## cubic BaSnO3 (Pm-3m)
SevenNet-l3i5 (machine-learned potential) results
enthalpy of formation: -2.18 eV atom⁻¹

## Cd2Cs2PSb (P4mm)
DFT (PBEsol) results
V/N: 31.9 Å³/atom

## GeScTi (P4/nmm)
rSCAN results
enthalpy of formation: -0.80 eV atom⁻¹

## CuRuSc2 (Fm-3m)
r2SCAN meta-GGA results
enthalpy of formation: -0.49 eV atom⁻¹

## GaInO8V2 (P-1), 2 + 2 superlattice
r2SCAN meta-GGA results
remark: doubtful
hole effective mass (harmonic mean over directions): 6.075 m_0

## As2CdHgP2 (C222), 2 + 2 superlattice
HSE06 hybrid DFT results
calculated bandgap energy: 0.45 eV

## ScNbCN (P-3m1), 4 + 4 superlattice
r2SCAN meta-GGA results
V/N: 11.3 Å³/atom

## Ga2Ir (C2/m)
DFT (PBEsol) results
enthalpy of formation: -0.43 eV atom⁻¹

## Ba2CoFeLa4 (R3m), 1 + 1 superlattice
HISS results
DOS within ~0.4 eV of EF: 0.856 states/eV per atom

## AlBi4InSr2 (P4/mmm), 1 + 1 superlattice
DFT (PBEsol) results
enthalpy of formation: -0.40 eV atom⁻¹

## delafossite CuScO2 (R-3m)
BLYP results
V/N: 13.5 Å³/atom
measured: volume = 12.75 Å³/atom (diffraction)

## HfZrGa2Sn4 (Cmmm), 1 + 1 superlattice
r2SCAN meta-GGA results
remark: doubtful: differences from other cells or methods may come from unequal k-meshes, smearings or other settings
DOS within ~0.4 eV of EF: 0.565 states/eV per atom

## CaPtSi (P4/nmm)
DFT (PBEsol) results
V/N: 19.9 Å³/atom

## Nb2Pd (I4/mcm)
PBEsol+DMFT results
largest long-lived d-shell local moment in the paramagnetic state: 0.170 μB
largest instantaneous d-shell magnetic moment: 1.775 μB
quasi-particle mass in units of the bare band mass: 1.143

## Hf2N2TiZr (P2/m), 2 + 2 superlattice
SevenNet-l3i5 (machine-learned potential) results
V/N: 15.2 Å³/atom

## AlFeMn2 (P4/mmm)
DFT (PBEsol) results
DOS within ~0.4 eV of EF: 0.925 states/eV per atom
spin polarization near the Fermi level: 9.77 %
arithmetic mean of the Voigt and Reuss shear moduli: 99.48 GPa
Young's modulus (Voigt–Reuss–Hill average): 253.8 GPa
C11: 358.9 GPa
C12: 62.44 GPa